DFT results

β-cristobalite silicon dioxide (I-42d, tetragonal), uniaxial strain ∥ [100]: +2% by PBEsol -> lowest optical phonon at the zone centre (negative if imaginary) 105.6 cm⁻¹
SSeTi (P63mc, hexagonal) by HSE06+D3(BJ) (remark: without LO-TO splitting) -> highest zone-center phonon 402 cm-1
Ca2SCl2 (P-3m1) by rVV10 -> lowest optical phonon at the zone centre (negative if imaginary) 91.73 cm⁻¹
dizirconium silicide (I4/mcm, tetragonal) by PBEsol -> bulk modulus 134 GPa
BeZnSe2 (R-3m) by LDA -> volume 16 Å³/atom
Sb2Sc3Se (Immm, orthorhombic), uniaxial strain ∥ [100]: -2.4% by r2SCAN+SOC -> volume 23 Å³/atom
BaNiGa2 (R-3m), on the lattice of BaIrGa2 by r2SCAN -> resistivity from phonons at 300 K (in the basal plane) 34.65 μΩ cm, resistivity from phonons at 300 K (along c) 146.8 μΩ cm, electron-phonon coupling constant λ 0.915, electrons' mean free path at 300 K 3.520 nm
CsRbLi2Mg2O4 (Cm) by MACE-MPA-0+D3(BJ) (machine-learned potential) -> formation energy -2.1 eV/atom
Ga2MgSe3Te (P1, triclinic), uniaxial strain ∥ [010]: +1.5% by r2SCAN -> lattice constant a 5.824 Å, lattice constant b 6.035 Å, lattice constant c 6.803 Å, density 4.553 g/cm³, mean distance to the nearest neighbour 2.478 Å, shortest distance from Se to its first shell of neighbours 2.425 Å
BeTe2Zn (Pmn21, orthorhombic), uniaxial strain ∥ [001]: +1.2% by r2SCAN -> longest distance from Be to its first shell of neighbours 2.498 Å, mean transverse strain -0.372 %
Be3HgTe6Zn2 (P3m1, trigonal) by PET-OMat-S+D3(BJ) (machine-learned potential) -> lowest optical phonon at the zone centre (negative if imaginary) 18.52 cm⁻¹
CRb (Immm, orthorhombic) by HSE06 -> density 2.643 g/cm³, mean distance to the nearest neighbour 2.213 Å, lattice constant a 5.040 Å, lattice constant b 6.284 Å, lattice constant c 7.732 Å, mean distance from the Rb site to its 6 nearest neighbours 3.216 Å
I2Sr2Te (P-3m1, trigonal), +1% isotropic strain within the (0001) plane by vdW-DF-cx (remark: without LO-TO splitting) -> highest zone-center phonon 155 cm-1
FeCo2Ga (Fm-3m) by CHGNet 0.3.0 (machine-learned potential) -> volume 12 Å³/atom [measured: volume 11.80 Å³/atom (diffraction)]
HKSn (P21/m, monoclinic) by r2SCAN (remark: without LO-TO splitting) -> highest zone-center phonon 1518 cm-1
ScAgGa2 (P4/mmm) by PBEsol -> elastic Debye temperature 329.5 K
tantalum(V) oxide (Pmmn, orthorhombic), uniaxial strain ∥ [001]: +2% by r2SCAN -> lattice constant a 3.829 Å, lattice constant b 12.93 Å, lattice constant c 3.954 Å, density 7.496 g/cm³, mean distance to the nearest neighbour 1.882 Å, longest distance from O to its first shell of neighbours 2.191 Å [measured: unstrained Ta2O5 (β (orthorhombic)): density 8.18 g/cm³ (296 K)]
MnO6Pd2Pt (Cmmm, orthorhombic), ε_biax = +1.5% in the (001) plane, all other strains zero by PBEsol (remark: doubtful) -> energy relative to the unstrained cell 5.959 meV/atom, mean in-plane stress, positive in tension 5.375 GPa
Cl6Mo (P-31m, trigonal), 2 GPa by optB86b-vdW -> volume 22 Å³/atom
CdSnTe2 (R-3m, rhombohedral) by rSCAN -> volume 30 Å³/atom
AsBa4P11 (P1, triclinic) by HSE06 -> mean distance from As to its 2 nearest neighbours 2.311 Å
Al2NP (R3m, rhombohedral), 7.5 GPa by HSE06 -> volume 14 Å³/atom
RbCsMgBrCl3 (I4mm), +3% biaxial strain in the (001) plane, other dimensions held by r2SCAN (remark: without LO-TO splitting) -> highest zone-center phonon 278 cm-1
MgSnO3 (P21/m), -1.6% uniaxial strain along [010] by BEEF-vdW -> volume 14 Å³/atom